Calculated properties

- In2Sc3AlN6 (Cm, monoclinic): TPSS (remark: doubtful: it includes the strain energy of another functional's geometry) ΔHf -1.07 eV per atom
- HfTiN (Cmmm, orthorhombic): PBEsol ΔHf -1.43 eV per atom
- ScRuGe (P-62m): PET-OMAD-S (machine-learned potential) ΔHf -0.83 eV per atom
- La4AsN3 (Pm-3m, cubic): PBE ΔHf -1.06 eV per atom
- WReS4 (C2/m, monoclinic): r2SCAN+D3(BJ) ΔHf -0.69 eV per atom
- InAl3O6 (R3, rhombohedral): LDA (remark: doubtful: it includes the strain energy of another functional's geometry) ΔHf -3.02 eV per atom
- half-Heusler LuNiSb (F-43m, cubic): r2SCAN (remark: doubtful: it includes the strain energy of another functional's geometry) ΔHf -0.96 eV per atom
- Cd2P3Cl (C2/c, monoclinic): PBE ΔHf -0.38 eV per atom
- HfSiC2 (P63mc, hexagonal): PBEsol ΔHf -0.06 eV per atom
- hessite (Ag2Te): RPBE (remark: doubtful: it includes the strain energy of another functional's geometry) ΔHf -0.03 eV per atom; vs lab value: formation enthalpy -37.3 kJ/mol
- SnGe2SiO8 (P2, monoclinic): LAK (remark: doubtful: it includes the strain energy of another functional's geometry) ΔHf -2.05 eV per atom
- Na2TaNbS6 (R3, rhombohedral): PET-OMat-S (machine-learned potential) ΔHf -0.91 eV per atom